Calculated properties

At the hybrid DFT (HSE06) level, ZrTa2N4 in Cmcm shows a density of electronic states g(E) within roughly 0.4 eV on either side of the Fermi level of 0.308 states/eV per atom.
At the DFT (PBEsol) level, La5P4S in C2/m shows a density of electronic states g(E) within roughly 0.4 eV on either side of the Fermi level of 0.237 states/eV per atom.
At the r2SCAN+SOC level, N replacing B (NB) in Sc2Rh5B2Si in P4/mbm (1 in 8) shows a density of electronic states g(E) within roughly 0.4 eV on either side of the Fermi level of 0.304 states/eV per atom.
At the DFT (PBEsol) level, a neutral Pd-on-Sn antisite in Pd2CuSn in P4/mmm (32-atom cell) shows a density of electronic states g(E) within roughly 0.4 eV on either side of the Fermi level of 0.339 states/eV per atom.
At the HSE12s level, Pb replacing Pt (PbPt) (site 2 of 2) in Pt2Cu4Al9 in R3 (1 in 4) shows a density of electronic states g(E) within roughly 0.4 eV on either side of the Fermi level of 0.239 states/eV per atom.
At the r2SCAN+SOC level, Li replacing Au (LiAu) in La6Ir2CoAu in R3 (1 in 4) shows a density of electronic states g(E) within roughly 0.4 eV on either side of the Fermi level of 0.793 states/eV per atom.
According to DFT (PBEsol), Zr substituting for Ti in TiF3 in Pm-3m (1 in 8) has a density of electronic states g(E) within roughly 0.4 eV on either side of the Fermi level of 0.537 states/eV per atom, a spin polarisation near the Fermi level of 90.73 %, a total spin magnetic moment of the cell of 8 μB and a maximum site-projected spin moment of 0.878 μB.
At the DFT (r2SCAN) level, Fe3Ge in Pm-3m shows a density of electronic states g(E) within roughly 0.4 eV on either side of the Fermi level of 0.540 states/eV per atom, a spin polarisation near the Fermi level of -4.48 % and a maximum site-projected spin moment of 2.540 μB. Measurements on Fe3Ge (Pm-3m) find an ordered moment of 2.2 μB (for Fe, by magnetisation measurements).